{"formula": "BiCuSeO", "sg": "P4/nmm, tetragonal", "xc": "GGA-PBEsol", "calculated minimum vertical band gap [eV]": 0.385}
{"formula": "La3Zn2Ge", "sg": "P4/mmm, tetragonal", "xc": "SevenNet-l3i5 (machine-learned potential)", "E_form [eV atom⁻¹]": -0.5}
{"formula": "BaRuCuGe2", "sg": "I-4m2, tetragonal", "xc": "GGA-PBEsol", "E_form [eV atom⁻¹]": -0.3}
{"formula": "ordered Si0.3Ge0.7", "sg": "R3m, rhombohedral", "case": "under biaxial strain of +2% in the (0001) plane, other dimensions fixed", "xc": "PET-OMat-S (machine-learned potential)", "lowest ω_opt(Γ) (< 0 if imaginary) [cm-1]": 48.49}
{"formula": "Cs2AlH5", "sg": "P4/mmm, tetragonal", "xc": "PBEsol+D3(BJ)", "E_form [eV atom⁻¹]": -0.4}
{"formula": "ordered Hf0.75Ti0.25S2", "sg": "C2/m, monoclinic", "xc": "PET-OMAD-S (machine-learned potential)", "lowest ω_opt(Γ) (< 0 if imaginary) [cm-1]": 48.47, "orientation-averaged phonon thermal conductivity at room temperature [W/mK]": 2.649, "isotropic average of the lattice thermal conductivity tensor at room temperature in the absence of isotopic disorder [W/mK]": 2.656}
{"formula": "TiCoGe2Si2", "sg": "R3m", "xc": "SevenNet-l3i5 (machine-learned potential)", "GH [GPa]": 30.87, "VRH-averaged elastic modulus E [GPa]": 84.39, "C11 [GPa]": 135.4, "C12 [GPa]": 99.54, "C13 [GPa]": 81.60, "C33 [GPa]": 154.3}
{"formula": "hcp In", "sg": "P63/mmc, hexagonal", "xc": "GGA-PBEsol", "D(E) averaged from about 0.2 eV below to about 0.2 eV above EF [states/eV per atom]": 0.476, "orientationally averaged unscreened plasma frequency [eV]": 10.13, "basal-plane Drude plasma energy ħω_p [eV]": 9.741, "c-axis unscreened plasma energy [eV]": 10.88, "orientation-averaged ρλ product [10⁻¹⁶ Ω m²]": 7.167, "basal-plane ρλ [10⁻¹⁶ Ω m²]": 7.739, "lab value": "In (I4/mmm): plasma energy = 10.9 eV (unrestricted Drude plus two-Lorentz fit)"}
{"formula": "ordered AlP0.75As0.25", "sg": "I-42m, tetragonal", "xc": "GGA-PBEsol", "C13 [GPa]": 63.31, "C33 [GPa]": 122.5, "C44 [GPa]": 57.45, "ν (Hill average)": 0.275, "Vickers hardness predicted by an empirical model [GPa]": 6.656, "longitudinal sound speed in the polycrystalline material [km s⁻¹]": 7.222}
{"formula": "ordered CdS0.25Se0.25Te0.5", "sg": "I-42m, tetragonal", "xc": "HSE", "calculated electronic band gap [eV]": 1.3}
{"formula": "Zr2AgGa", "sg": "Fm-3m, cubic", "xc": "HSE", "calculated electronic band gap [eV]": 0.0}
{"formula": "Ba2Ag", "sg": "I4/mmm", "xc": "GGA-PBEsol", "lowest ω_opt(Γ) (< 0 if imaginary) [cm-1]": 54.84}
{"formula": "MgSc2SeSTe2", "sg": "P1, triclinic", "case": "lattice parameters set to MgIn2SeSTe2 values", "xc": "RS-DDH", "calculated minimum vertical band gap [eV]": 2.720}
{"formula": "Ti4SnS5Se5", "sg": "P3m1", "xc": "r²SCAN", "remark": "doubtful: it includes the strain energy of another functional's geometry", "E_form [eV atom⁻¹]": -1.2}
{"formula": "TlI", "sg": "P21/m, monoclinic", "xc": "optB88-vdW", "atomic volume [A^3/atom]": 40, "lab value": "TlI (Pm-3m): volume = 36.99 Å³/atom (diffraction)"}
{"formula": "BiMoN3", "sg": "Cmcm, orthorhombic", "xc": "r²SCAN", "remark": "without LO-TO splitting", "highest-frequency Γ mode without LO–TO splitting [cm-1]": 893}
{"formula": "Cu2GaZn3", "sg": "P-4m2, tetragonal", "xc": "GAM", "atomic volume [A^3/atom]": 18}
{"formula": "RbIn4I5", "sg": "I4/m", "case": "+2.25% biaxial strain in the (001) plane", "xc": "r2SCAN+rVV10", "atomic volume [A^3/atom]": 44}
{"formula": "ReAlSi", "sg": "P4/nmm, tetragonal", "xc": "WC", "remark": "doubtful: it includes the strain energy of another functional's geometry", "E_form [eV atom⁻¹]": -0.5}
{"formula": "ordered Cd0.6Zn0.4Se0.6S0.2Te0.2", "sg": "Cm, monoclinic", "case": "+2% strain applied along the [010] axis", "xc": "vdW-DF3-opt1", "calculated minimum vertical band gap [eV]": 0.325}
{"formula": "Fe2CuAl3", "sg": "P4/mmm, tetragonal", "case": "-1.5% strain applied along the [110] axis", "xc": "r²SCAN", "lowest ω_opt(Γ) (< 0 if imaginary) [cm-1]": 151.8}
{"formula": "ordered Ge0.8Sn0.2Te", "sg": "Immm, orthorhombic", "xc": "r²SCAN", "density ρ [g/cm^3]": 6.264, "nearest-neighbor distance averaged over all atoms [Å]": 2.976, "cell parameter a [Å]": 4.274, "unit cell dimension b [Å]": 6.063, "cell length c [Å]": 21.43, "average nearest-neighbor distance at the 6-coordinate Ge site [Å]": 3.012}
{"formula": "LaRuNAs", "sg": "P4/nmm", "xc": "HSE", "atomic volume [A^3/atom]": 17}
{"formula": "CaCoAlSi2", "sg": "I-4m2, tetragonal", "xc": "GGA-PBEsol", "D(E) averaged from about 0.2 eV below to about 0.2 eV above EF [states/eV per atom]": 0.533, "GH [GPa]": 64.24, "VRH-averaged elastic modulus E [GPa]": 160.6, "C11 [GPa]": 167.9, "C12 [GPa]": 64.99, "C13 [GPa]": 71.69}